Computed values

Compound & Symmetry & Theory & Result & experiment \\
\hline
Ir1 Si1 Sr2 & Amm2 & r²SCAN & formation enthalpy -0.56 eV per atom & - \\
Sc3Mg12Ag & P4/mmm & r²SCAN & atomic volume 22.1 Å3/atom & - \\
V6GaSb & Pm-3 & r²SCAN & electronic density of states N(E$_F$) with SO coupling 1.24 per eV per atom & - \\
La2 O1 Sc2 Sn2 & I4/mmm & r²SCAN & Sc quadrupolar coupling constant C$_Q$ (absolute value) 7.75 MHz; highest NQR transition frequency for Sc 1.63 MHz; principal EFG component V$_{zz}$ at the Sn site 0.78 ×10²¹ V/m²; electric field gradient asymmetry η at the tin nucleus 0.00; principal EFG component V$_{zz}$ at the O site 0.84 ×10²¹ V/m²; electric field gradient asymmetry η at the oxygen nucleus 0.00 & - \\
Co1 Mg14 Sn1 & P-6m2 & r²SCAN & electronic density of states N(E$_F$) with SO coupling 0.36 per eV per atom & - \\
Al3 Rh1 Y4 & Pmm2 & r²SCAN & shear elastic modulus 28.8 GPa; Young's modulus of elasticity 75.6 GPa; negative ratio of transverse to axial strain 0.31; D$_{calc}$ 4.66 g/cm³; bulk modulus 63.5 GPa; universal anisotropy factor A$_U$ 1.7 & - \\
As4 Cl2 Cu4 La5 O4 & I4/mmm & r²SCAN & first-neighbor distance r(La–O) 2.38 Å; first-neighbor distance r(Cu–As) 2.42 Å; first-neighbor distance r(La–As) 3.18 Å; first-neighbor distance r(La–Cl) 3.19 Å & - \\
Al1 Ca2 F8 In1 & P2/m & r²SCAN shifted to the HSE06 gap & n(0) 1.61; clamped-ion dielectric permittivity ε(∞) 2.58; index of refraction n for 589 nm light 1.65; optical anisotropy Δn in the long-wavelength limit 0.079; birefringence (λ = 589 nm) 0.129; Abbe value 16 & - \\
LaRh2Al5 & Immm & r²SCAN & avg. Bader charge (La) 1.51 e; avg. Bader charge (Rh) -4.01 e; avg. Bader charge (Al) 1.30 e & - \\
As1 Ce1 O2 Ti1 & Cmcm & r²SCAN & ⟨V$_{Bader}$⟩(Ce) 16.9 Å³; ⟨V$_{Bader}$⟩(Ti) 9.0 Å³; ⟨V$_{Bader}$⟩(As) 25.9 Å³; ⟨V$_{Bader}$⟩(O) 12.3 Å³ & - \\
In1 Li8 O6 & R-3 & r²SCAN & first-neighbor distance r(Li–O) 1.87 Å; first-neighbor distance r(In–O) 2.17 Å & - \\
Ca2Cu2Ag & C2/c & r²SCAN & width of the photon-energy range with hyperbolic dispersion 0.00 eV; mean interband ε″ (800–2500 nm) 38 & - \\
La1 O5 Pu1 & C2/c & r²SCAN shifted to the HSE06 gap & direct absorption edge (α = 1 μm⁻¹) 3.31 eV; computed absorption onset energy minus bandgap 0.27 eV; direct absorption edge (α = 10 μm⁻¹) 3.43 eV; α$_{direct}$ at λ = 589 nm 0.00 per μm; theoretical maximum power conversion efficiency of a 0.5 μm thick solar cell from direct absorption 2.2 % & - \\
Ca10 O24 P6 S1 & P-3 & r²SCAN & electron effective mass m* 0.96 mₑ & - \\
Ni2 P2 Tb1 & I4/mmm & r²SCAN & atomic volume 13.9 Å3/atom & volume 14.01 Å³/atom (diffraction) \\
K2 O4 Sr1 Ti1 & Pmn2$_1$ & r²SCAN & energy offset between the first and second valence bands 0.00 eV & - \\